DFT results

r2SCAN run on Nb3TaO8 (Cmmm, No. 65) finished: a = 6.871 Å, lattice parameter b = 6.974 Å, c-axis lattice parameter = 5.920 Å, ρ_calc = 6.880 g/cm³, mean nearest-neighbor separation = 1.997 Å, shortest interatomic distance = 1.943 Å
r2SCAN run on GeSi3 (Pmc21) finished: a = 3.867 Å, lattice parameter b = 6.693 Å, c-axis lattice parameter = 6.392 Å, ρ_calc = 3.149 g/cm³, mean nearest-neighbor separation = 2.361 Å, shortest distance between non-H atoms = 2.349 Å
PBE run on hexagonal tantalum diboride, under +0.75% of biaxial strain in the (0001) plane finished: a = 3.121 Å, c-axis lattice parameter = 3.308 Å; vs measured: unstrained TaB2 (P6/mmm): a = 3.098, c = 3.24 Å (diffraction)
PBEsol run on Al2GaSc3N6 (P1, No. 1) finished: a = 3.335 Å, lattice parameter b = 4.929 Å, c-axis lattice parameter = 9.046 Å
PBEsol run on SnSi5Ge6 (P3m1), Al substituting for Si (site 2 of 5), 1 in 20 finished: a = 3.994 Å, c-axis lattice parameter = 19.62 Å, average distance from the impurity site to the 4 nearest atoms = 2.453 Å, relative change in volume per atom = 0.549 %
LDA run on TiN (titanium mononitride), W atom occupying a Ti lattice site (WTi), 1 in 16 finished: a = 4.183 Å, average distance from the impurity site to the 6 nearest atoms = 2.120 Å, relative change in volume per atom = 0.500 %
PBE run on HfSi5C4Ge2 (Pmm2) finished: a = 3.381 Å, lattice parameter b = 3.393 Å, c-axis lattice parameter = 15.11 Å
PBEsol run on SnSiGe2 (R3m, No. 160) finished: a = 4.121 Å, c-axis lattice parameter = 20.26 Å, ρ_calc = 4.882 g/cm³, mean nearest-neighbor separation = 2.464 Å, shortest distance between non-H atoms = 2.396 Å
PBE run on InN (indium(III) nitride), Zn atom occupying an In lattice site (ZnIn), 1 in 18 finished: a = 3.566 Å, c-axis lattice parameter = 5.771 Å, average distance from the impurity site to the 4 nearest atoms = 2.088 Å, relative change in volume per atom = -1.250 %
PBEsol run on beta-molybdenum digermanide finished: a = 3.297 Å, c-axis lattice parameter = 8.190 Å, ρ_calc = 9.000 g/cm³, mean nearest-neighbor separation = 2.666 Å, shortest interatomic distance = 2.658 Å; vs measured: a = 3.31 Å (MoSi2 type, high-temperature phase), density = 8.91 g/cm³ (β, MoSi2 type, calculated from X-ray cell)
PBE+D3(BJ) run on GaIn3Se3S (P3m1, No. 156), Te atom occupying a S lattice site (TeS), 1 in 4 finished: a = 3.946 Å, c-axis lattice parameter = 16.77 Å, average distance from the impurity site to the 3 nearest atoms = 2.806 Å, relative change in volume per atom = 2.666 %
r2SCAN run on A15 Mo3Ge (Pm-3n), Ga substituting for Ge, 12.5% Ga finished: a = 4.940 Å, average distance from the impurity site to the 12 nearest atoms = 2.763 Å, relative change in volume per atom = -0.020 %